First-principles data

| Compound | Symmetry | Functional | Result | experiment |
|---|---|---|---|---|
| Ge1 Ir1 | Pnma | HSEsol | volume 15.1 Å³ per atom | volume = 15.37 Å³/atom (diffraction) |
| Ga3 In5 Se8 | Pm | GW (G0W0@PBEsol) | calculated band gap 0.96 eV | - |